tetragonal AlPt<sub>2</sub>Mg in P4/mmm; PBEsol (remark: without LO-TO splitting); top optical phonon 343 cm-1
orthorhombic Os<sub>2</sub>LaB<sub>2</sub> in Fddd; PBEsol; phonon-limited resistivity at 300 K 42.6 μΩ cm
GaAl2P2Sb in I-4m2; TASK (remark: doubtful); hole mass (harmonic mean over directions) 0.275 m_e
rhombohedral SnGeTe<sub>3</sub> in R-3; r2SCAN+rVV10 (remark: without LO-TO splitting); top optical phonon 191 cm-1
hexagonal InLuS<sub>2</sub> in P6<sub>3</sub>/mmc; PBEsol; mean electron mass 0.33 m_e
trigonal Ag<sub>2</sub>CuPd<sub>3</sub> in P-3m1; HISS; density of states within about 0.4 eV of the Fermi level 0.204 states/eV per atom; highest zone-centre vibration of the computed cell 198.9 cm⁻¹; energy of mixing from PdCu and PdAg in the Pm-3m structure 35.38 meV/atom
tetragonal ordered Ga<sub>0.4</sub>Al<sub>0.6</sub>Sb in I-4m2; PBEsol; energy of formation -0.12 eV/atom
rhombohedral Nb<sub>3</sub>SeS<sub>5</sub> in R3; r2SCAN (remark: doubtful: it includes the strain energy of another functional's geometry); energy of formation -1.15 eV/atom
hexagonal lithium fluoride (LiF) in P6<sub>3</sub>/mmc; r2SCAN+D3(BJ)-ATM; lowest optical phonon at the zone centre (negative if imaginary) 250.0 cm⁻¹; mean electronic relative permittivity 1.867; long-wavelength refractive index (mean over directions) 1.366; birefringence (extraordinary less ordinary index) 0.004; vs observed: LiF (Fm-3m): electronic permittivity 1.9 (from n squared), refractive index 1.392 (at 632.8 nm)
monoclinic Cu<sub>2</sub>MgSiS<sub>2</sub>Te<sub>2</sub> in C2; HSE06; calculated band gap 2.21 eV
trigonal TiSi<sub>2</sub>C<sub>3</sub> in P3m1, -3% [0001] uniaxial strain; GW (G0W0 from r2SCAN); calculated band gap 1.86 eV
cubic GaPtHfLi in F-43m; r2SCAN+rVV10; energy of formation -0.91 eV/atom
tetragonal CdRb<sub>2</sub>Cl<sub>2</sub>Br<sub>2</sub> in I4/mmm; PBEsol; energy of formation -1.60 eV/atom
tetragonal MgZn<sub>2</sub>Rh<sub>4</sub>Ti in P4/mmm, fixed TiRh<sub>4</sub>Zn<sub>2</sub>Al cell; r2SCAN; density of states within about 0.2 eV of the Fermi level 0.344 states/eV per atom
tetragonal Ag<sub>3</sub>Ni<sub>2</sub>Rh in P4/mmm, fixed RhNi<sub>2</sub>Zn<sub>3</sub> cell; r2SCAN; net moment 0.26 μB/atom
hexagonal ordered In<sub>1.5</sub>Al<sub>0.5</sub>O<sub>3</sub> in P-6m2, +0.8% [11-20] uniaxial strain; G0W0+BSE; refractive index at 589 nm with excitons 1.989
Ta2N in P63/mmc; TM; volume 13.4 Å³/atom
monoclinic AlZnPt<sub>3</sub>Ca in P2/m; r2SCAN; density 11.31 g/cm³; mean distance to the nearest neighbour 2.635 Å; lattice constant a 5.297 Å; lattice constant b 4.234 Å; lattice constant c 5.308 Å; β of the conventional cell 117.7 °
monoclinic Cu<sub>2</sub>N<sub>2</sub>C<sub>2</sub>SO in Pm; MACE-MPA-0+D3(BJ) (machine-learned potential) (remark: doubtful: it relaxed to a cell whose proportions differ from the given one's by over 8%); lowest optical phonon at the zone centre (negative if imaginary) 31.34 cm⁻¹
tetragonal ZnIrBa<sub>2</sub>N in P4/mmm; HSE06; density of states within about 0.2 eV of the Fermi level 0.299 states/eV per atom
cubic GaAlCr<sub>6</sub>N<sub>2</sub> in Fm-3m; r2SCAN (remark: without LO-TO splitting); top optical phonon 725 cm-1
Nb3Au in Pm-3n; r2SCAN; density 11.14 g/cm³; mean distance to the nearest neighbour 2.684 Å; lattice constant a 5.214 Å; mean distance from Au to its 12 nearest neighbours 2.915 Å; vs observed: a = 5.2 Å (A15)
rhombohedral NiIr<sub>4</sub> in R-3m, -1% isotropic strain within the (0001) plane; r2SCAN+rVV10; volume 13.3 Å³/atom
trigonal Zn<sub>2</sub>CaP<sub>2</sub> in P-3m1, +1.5% isotropic strain within the (0001) plane; PBEsol; lattice constant a 4.046 Å; lattice constant c 6.676 Å; density 4.084 g/cm³; mean distance to the nearest neighbour 2.532 Å; shortest distance from Zn to its first shell of neighbours 2.437 Å; longest distance from Zn to its first shell of neighbours 2.493 Å; vs observed: unstrained Zn2CaP2 (trigonal P-3m1 Zintl phase): a = 4.038, c = 6.836 Å (powder X-ray diffraction refinement)